First-principles data

1. wurtzite CdS in P63mc: revTPSS (remark: without LO-TO splitting) top optical phonon 285 cm-1; vs experiment: CdS (F-43m): highest zone-centre phonon 246 cm⁻¹ (film, 4.1 nm, 100 K, in situ resonant Raman)
2. AlBP2 in P-4m2: RPBE+D3 (remark: without LO-TO splitting) top optical phonon 665 cm-1
3. InAuSe in P4/mmm: SevenNet-l3i5 (machine-learned potential) (remark: without LO-TO splitting) top optical phonon 119 cm-1
4. Sc2PBr in P4/mmm, at a pressure of 12 GPa: DFT-PBE (remark: without LO-TO splitting) top optical phonon 265 cm-1
5. corundum-type In2O3, strained +3% in shear between [1-100] and [0001]: DFT-r2SCAN (remark: without LO-TO splitting) top optical phonon 614 cm-1; vs experiment: unstrained In2O3 (R-3c): highest zone-centre phonon 590.3 cm⁻¹ (powder, room-temperature Raman scattering)
6. 2H-WSe2 in P63/mmc, (0001) biaxial strain, ε = +2%: rev-vdW-DF2 (remark: without LO-TO splitting) top optical phonon 294 cm-1; vs experiment: unstrained WSe2 (P63/mmc): highest zone-centre phonon 310 cm⁻¹ (resonant Raman scattering)
7. Pb2BiNbO6 in P4/mmm: MACE-MPA-0 (machine-learned potential) (remark: without LO-TO splitting) top optical phonon 690 cm-1
8. Ruddlesden-Popper Ba2SnO4, (001) biaxial strain, ε = -2.4%: rigid-ion Morse (force field) (remark: without LO-TO splitting) top optical phonon 771 cm-1